Simulation summary

HSE run on BeSe (P63/mmc) finished: m_e* = 0.37 m0
r2SCAN+D4 run on C4H8N10O8 (#2), pressurized to 2 GPa finished: volume = 8.7 A^3/atom [experiment: C4H8N10O8 (P-1) at ambient pressure: volume 9.79 Å³/atom (296 K, diffraction)]
GLLB-SC run on baddeleyite-type TiO2 (P21/c) finished: hole eff. mass (directional harmonic avg.) = 1.262 m0 [experiment: TiO2 (anatase, I41/amd): hole mass 0.8 m_e]
r²SCAN run on YNiCuZn (R3m), +2% uniaxial strain along [11-20] finished: volume = 17.0 A^3/atom
rev-vdW-DF2 run on Y3ScBi4O12 (Pm) finished: m_e* = 0.96 m0
HSE run on Hf5Os4Co (P4/mmm), +1.5% biaxial strain in the (001) plane finished: D(E) averaged from about 0.2 eV below to about 0.2 eV above E_F = 0.194 states/eV per atom
MACE-MPA-0 (machine-learned potential) run on In4GaB2P7 (Imm2) finished: θ_D from elastic constants = 313.4 K
WC run on ordered InBr0.8I0.2 (#12) (remark: doubtful) finished: m_e* = 0.23 m0
GGA-PBEsol run on SSeTa, sheet, uniaxial strain of +3% parallel to the shortest primitive vector finished: wavenumber of the lowest-lying optical phonon at the Brillouin zone centre (negative if imaginary) = 158.0 cm^-1
PET-MAD-S 1.6 (machine-learned potential) run on CsLaPbF6 (P31c), P3 order with 100% unlike pairs finished: polycrystalline transverse sound velocity = 1.673 km s⁻¹, θ_D from elastic constants = 215.9 K
PET-OMAD-S+D3(BJ) (machine-learned potential) run on Ga2InTe3 (#12) finished: compression modulus = 31 GPa
HSE run on ordered In0.625Al0.125Ga0.25P0.125As0.875 (#6) finished: computed band gap = 0.82 eV